First-principles data

Cu$_{2}$CoSiSe$_{4}$ (Fmm2)
functional: HSE06 hybrid DFT
remark: doubtful
calculated electronic band gap: 1.57 eV

Al4SiC4 (P63mc), +1.5% uniaxial strain along [11-20]
functional: r2SCAN meta-GGA
calculated E$_{g}$^dir: 2.129 eV
expt.: unstrained Al4SiC4 (hexagonal wurtzite-type Al4SiC4, P63mc): smallest direct gap = 3.2 eV (phase modulated spectroscopic ellipsometry)

Ca$_{3}$PbS$_{4}$ (P4/mmm), under an applied pressure of 4 GPa
functional: MS1
atomic volume: 23.1 Å^3/atom

PbSn$_{5}$Te$_{6}$ (C2/m)
functional: r2SCAN meta-GGA
remark: doubtful: the gap is so narrow that the bands may be inverted
m$_{e}$*: 0.12 mₑ

chalcopyrite AgGaS2 (I-42d)
functional: GLLB-SC
calculated electronic band gap: 2.30 eV
expt.: band gap = 2.7 eV (300 K, thermal gap)

MgMo2O4 (Fd-3m), at 9 GPa
functional: DFT (PBEsol)
atomic volume: 10.5 Å^3/atom

Y$_{3}$InS (Pm$\bar{3}$m)
functional: DFT (PBEsol)
ΔH$_{f}$: -1.00 eV per atom

BiSb3S4Te2 (Cm), +1% uniaxial strain along [010]
functional: r2SCAN+D3(BJ)
strain energy E$_{s}$: 0.648 meV/atom
stress along the uniaxial loading direction (positive for tension): 0.732 GPa

MgGa2SeSTe2 (P1)
functional: DFT (PBEsol)
K$_{0}$: 34 GPa

BaAu2Sn2 (P21/m)
functional: LDA (VWN)
remark: doubtful
DOS within ~0.2 eV of E$_{F}$: 0.488 states/eV per atom

RbMnSe2 (I-4m2)
functional: PET-OMat-S (machine-learned potential)
lowest optical phonon frequency at Γ (imaginary shown as negative): 67.43 cm^-1

MgZnTe$_{2}$ (Pmc2$_{1}$)
functional: DFT (PBEsol)
lowest optical phonon frequency at Γ (imaginary shown as negative): 35.93 cm^-1
mean κ$_{lat}$ (T = 300 K): 7.613 W m⁻¹ K⁻¹
lattice thermal conductivity (κ$_{xx}$ + κ$_{yy}$ + κ$_{zz}$)/3 at 300 K with one isotope per element: 7.832 W m⁻¹ K⁻¹

SrGaN (P4/nmm)
functional: HSE06 hybrid DFT
DOS within ~0.2 eV of E$_{F}$: 0.146 states/eV per atom

LiTlS (P3m1), shear strain of +1.12% between the [0001] and [1$\bar{1}$00] directions
functional: DFT (PBEsol)
strain energy E$_{s}$: 0.042 meV/atom
τ: 0.053 GPa

BaAgZn$_{2}$Ga (Imm2)
functional: DFT-LDA
DOS within ~0.2 eV of E$_{F}$: 0.498 states/eV per atom

CrNiF6 (R-3)
functional: PBEsol+SOC
magnetization M: 0.00 μB/atom

TeO$_{3}$ (R$\bar{3}$c), +3% [0001] uniaxial strain, lateral dimensions fixed
functional: DFT (PBEsol)
remark: doubtful
mean high-frequency relative permittivity: 5.588
polarization-averaged long-wavelength refractive index: 2.364

SrMn2Sb2 (P-3m1), -2% biaxial strain in the (0001) plane
functional: r2SCAN meta-GGA
remark: not the ground state; doubtful: it relaxed to a cell whose proportions differ from the given one's by over 8%
lowest optical phonon frequency at Γ (imaginary shown as negative): 64.78 cm^-1

Ti$_{2}$InN (P6$_{3}$/mmc)
functional: optB86b-vdW
DOS within ~0.2 eV of E$_{F}$: 0.575 states/eV per atom

Fr$_{2}$AuScBr$_{2}$Cl$_{4}$ (I4/mmm)
functional: PET-MAD-S 1.6 (machine-learned potential)
elastic stiffness constant C$_{44}$: 6.97 GPa
polycrystalline Poisson's ratio ν (Hill average): 0.292

MgCN$_{2}$ (R$\bar{3}$m), -3% uniaxial strain parallel to [11$\bar{2}$0]
functional: DD-r2SCANH
calculated electronic band gap: 6.25 eV

GaBAs$_{2}$ (P$\bar{4}$m2), under an applied pressure of 3 GPa
functional: DFT (PBEsol)
lowest optical phonon frequency at Γ (imaginary shown as negative): 104.3 cm^-1
mean κ$_{lat}$ (T = 300 K): 57.19 W m⁻¹ K⁻¹
κ$_{L}$ perpendicular to c at 300 K: 61.42 W m⁻¹ K⁻¹
lattice thermal conductivity (κ$_{xx}$ + κ$_{yy}$ + κ$_{zz}$)/3 at 300 K with one isotope per element: 60.04 W m⁻¹ K⁻¹

HfTiSe$_{2}$Te$_{2}$ (P$\bar{3}$m1)
functional: r2SCAN+D3(BJ)
unit-cell parameter a: 3.750 Å
lattice parameter c: 12.74 Å
ρ: 6.845 g/cm3
average nearest-neighbor distance ⟨d$_{NN}$⟩: 2.720 Å

FrScTe$_{2}$ (P6$_{3}$/mmc)
functional: HSE06 hybrid DFT
ΔH$_{f}$: -1.40 eV per atom

ScPt2Ga (I4/mmm)
functional: HSE06 hybrid DFT
DOS within ~0.2 eV of E$_{F}$: 0.119 states/eV per atom

LaRh$_{2}$SiAs (I4mm)
functional: PBEsol+DMFT
largest lasting magnetic moment of any d shell in the paramagnetic regime: 0.088 μB
max. d-shell μ$_{inst}$: 1.190 μB
m*/m$_{band}$: 1.102

Ba$_{2}$AgAsO$_{6}$ (I4/m)
functional: HISS
atomic volume: 13.2 Å^3/atom

Hf$_{2}$CuNi$_{3}$Al$_{2}$ (P$\bar{4}$m2)
functional: optB86b-vdW
ΔH$_{f}$: -0.58 eV per atom

KNaMg$_{2}$As$_{2}$ (P4mm)
functional: r2SCAN meta-GGA
ΔH$_{f}$: -0.81 eV per atom

NbMo$_{5}$PtAg (Pmm2)
functional: DFT (PBEsol)
remark: without LO-TO splitting
ω$_{max}$(Γ): 293 cm^-1

Li$_{2}$TlAsI$_{6}$ (R$\bar{3}$), +1% uniaxial strain parallel to [0001]
functional: r2SCAN meta-GGA
mean transverse normal strain: -0.166 %

TaVPt$_{6}$ (Cmmm), +1.6% biaxial strain parallel to (001)
functional: r2SCAN meta-GGA
DOS within ~0.2 eV of E$_{F}$: 0.573 states/eV per atom
spin polarization around the Fermi energy: 29.83 %
maximum atom-resolved spin moment: 1.575 μB
strain energy E$_{s}$: 12.08 meV/atom
avg. in-plane stress (+ = tension): 7.731 GPa